Calculations on the Ta-Nb-W-Ru compound Ta2NbWRu2 (#65) (at 20 GPa) with r²SCAN+SOC yield a density of states within about 0.2 eV of the Fermi energy of 0.567 states/eV per atom.

With HSE06, we obtain for Ta<sub>4</sub>CoSi (I422, No. 97) a density of states within about 0.2 eV of the Fermi energy of 0.713 states/eV per atom, a G<sub>Hill</sub> of 105.0 GPa, a modulus of elasticity (Hill average) of 274.6 GPa, a single-crystal elastic constant C11 of 358.2 GPa, a single-crystal elastic constant C12 of 199.2 GPa and a single-crystal elastic constant C13 of 158.0 GPa.

Calculations on W<sub>2</sub>MnCr<sub>3</sub> (Amm2, No. 38) with HSE06 yield a density of states within about 0.2 eV of the Fermi energy of 0.554 states/eV per atom.

With PBEsol, we obtain for VRu<sub>2</sub> (Immm, No. 71) (biaxially strained by +1.6% in the (100) plane) a density of states within about 0.2 eV of the Fermi energy of 1.384 states/eV per atom, a mean Fermi velocity ⟨v<sub>F</sub>⟩ of 3.250 10⁵ m/s, a strain energy of 10.53 meV/atom and a direction-averaged in-plane stress σ<sub>ip</sub> (positive for tension) of 7.844 GPa.

With LDA, we obtain for RbLiHgF<sub>6</sub> (P312, No. 149) a density of states within about 0.2 eV of the Fermi energy of 1.102 states/eV per atom.

With PBEsol, we obtain for WV (Fd-3m, No. 227) a density of states within about 0.2 eV of the Fermi energy of 0.878 states/eV per atom, an orientationally averaged unscreened plasma frequency of 7.399 eV and an orientationally averaged ρλ figure of merit of 5.824 10⁻¹⁶ Ω m².

Calculations on VPd<sub>2</sub>Au (P4/mmm, No. 123) with AM05 yield a density of states within about 0.2 eV of the Fermi energy of 0.869 states/eV per atom and a mean Fermi velocity ⟨v<sub>F</sub>⟩ of 4.174 10⁵ m/s.

Calculations on Ga<sub>2</sub>NAs (P3m1, No. 156) (biaxially strained by +0.5% in the (0001) plane) with PBEsol yield a density of states within about 0.2 eV of the Fermi energy of 0.138 states/eV per atom, an orientationally averaged unscreened plasma frequency of 2.565 eV, an in-plane Drude plasma frequency of 2.843 eV, an intraband plasma energy for polarisation parallel to the c axis of 1.892 eV, an orientationally averaged ρλ figure of merit of 43.22 10⁻¹⁶ Ω m² and a ρ<sub>0λ</sub> within the basal plane of 34.78 10⁻¹⁶ Ω m².

With PBEsol, we obtain for Ti3TaSi2 (Cmmm) a density of states within about 0.2 eV of the Fermi energy of 0.811 states/eV per atom, a G<sub>Hill</sub> of 65.01 GPa, a modulus of elasticity (Hill average) of 171.4 GPa, an orientationally averaged unscreened plasma frequency of 3.398 eV, an orientationally averaged ρλ figure of merit of 12.74 10⁻¹⁶ Ω m² and a Poisson's ratio (Voigt–Reuss–Hill average) of 0.318.

Calculations on Zr<sub>2</sub>MoRu (Fm-3m, No. 225) with HSE06 yield a density of states within about 0.2 eV of the Fermi energy of 0.905 states/eV per atom and a mean Fermi velocity ⟨v<sub>F</sub>⟩ of 4.941 10⁵ m/s.

With LDA, we obtain for TaWSi<sub>2</sub> (Pm, No. 6) (lattice parameters set to TaWAl<sub>2</sub> values) a density of states within about 0.2 eV of the Fermi energy of 0.601 states/eV per atom and a mean Fermi velocity ⟨v<sub>F</sub>⟩ of 3.630 10⁵ m/s.

With HSE12, we obtain for Ta<sub>4</sub>CoCuAl<sub>4</sub> (Amm2, No. 38) a density of states within about 0.2 eV of the Fermi energy of 0.335 states/eV per atom, a spin polarisation near the Fermi level of 7.83 % and a maximum atom-resolved spin moment of 1.853 μB.

Calculations on Mn<sub>2</sub>AlB<sub>2</sub> MAB phase (ε_[100] = -1%, uniaxial) with r2SCAN yield a density of states within about 0.2 eV of the Fermi energy of 0.313 states/eV per atom, a spin polarisation near the Fermi level of 69.24 %, a maximum atom-resolved spin moment of 0.540 μB, a strain energy of 1.021 meV/atom and a longitudinal stress in uniaxial tension (+) or compression (−) of -3.791 GPa. Experimentally, unstrained Mn2AlB2 (Cmmm) has an ordered moment of 0.71 μB (for Mn, 1.6 K, neutron powder diffraction).

With r²SCAN+D3(BJ), we obtain for CaZnSi (P4/nmm, No. 129) a density of states within about 0.2 eV of the Fermi energy of 0.149 states/eV per atom.

Calculations on NbSiAs (P4/nmm, No. 129) (biaxially strained by -3% in the (110) plane) with PBEsol yield a density of states within about 0.2 eV of the Fermi energy of 0.186 states/eV per atom, an orientationally averaged unscreened plasma frequency of 2.453 eV, a strain energy of 40.28 meV/atom and a direction-averaged in-plane stress σ<sub>ip</sub> (positive for tension) of -14.49 GPa.

Calculations on Nd<sub>3</sub>SrN (Pm-3m, No. 221) with PBEsol+U yield a density of states within about 0.2 eV of the Fermi energy of 1.126 states/eV per atom, a spin polarisation near the Fermi level of -20.36 % and a maximum atom-resolved spin moment of 3.034 μB.

Calculations on VO (P4/nmm, No. 129) with r2SCAN yield a density of states within about 0.2 eV of the Fermi energy of 0.629 states/eV per atom and a mean Fermi velocity ⟨v<sub>F</sub>⟩ of 4.060 10⁵ m/s.

Calculations on Ir<sub>5</sub>Ru (P4/mmm, No. 123) with HSE06 yield a density of states within about 0.2 eV of the Fermi energy of 0.702 states/eV per atom.

With HSE06, we obtain for CaTaIr<sub>2</sub>Al (I-4m2, No. 119) a density of states within about 0.2 eV of the Fermi energy of 0.473 states/eV per atom, a G<sub>Hill</sub> of 41.22 GPa, a modulus of elasticity (Hill average) of 113.1 GPa, a single-crystal elastic constant C11 of 186.6 GPa, a single-crystal elastic constant C12 of 121.8 GPa and a single-crystal elastic constant C13 of 119.4 GPa.

Calculations on AuZn (Pm-3m, No. 221) (lattice parameters set to AuCu values) with PBEsol yield a density of states within about 0.2 eV of the Fermi energy of 0.221 states/eV per atom and a mean Fermi velocity ⟨v<sub>F</sub>⟩ of 15.40 10⁵ m/s.

Calculations on BaGa<sub>2</sub>Sb (P4mm, No. 99) with SCAN+rVV10 yield a density of states within about 0.2 eV of the Fermi energy of 0.312 states/eV per atom and a mean Fermi velocity ⟨v<sub>F</sub>⟩ of 5.424 10⁵ m/s.

Calculations on Ca<sub>2</sub>BiSb<sub>2</sub> (Immm, No. 71) with HSE06 yield a density of states within about 0.2 eV of the Fermi energy of 0.348 states/eV per atom.

Calculations on Ta2Si (P-3m1) (-3% biaxial strain in the (10-10) plane) with mBEEF yield a density of states within about 0.2 eV of the Fermi energy of 0.393 states/eV per atom, a mean Fermi velocity ⟨v<sub>F</sub>⟩ of 5.663 10⁵ m/s, a strain energy of 13.23 meV/atom and a direction-averaged in-plane stress σ<sub>ip</sub> (positive for tension) of -4.776 GPa.

Calculations on Ag<sub>2</sub>CuAl<sub>4</sub> (P4/mmm, No. 123) with PBEsol yield a density of states within about 0.2 eV of the Fermi energy of 0.285 states/eV per atom.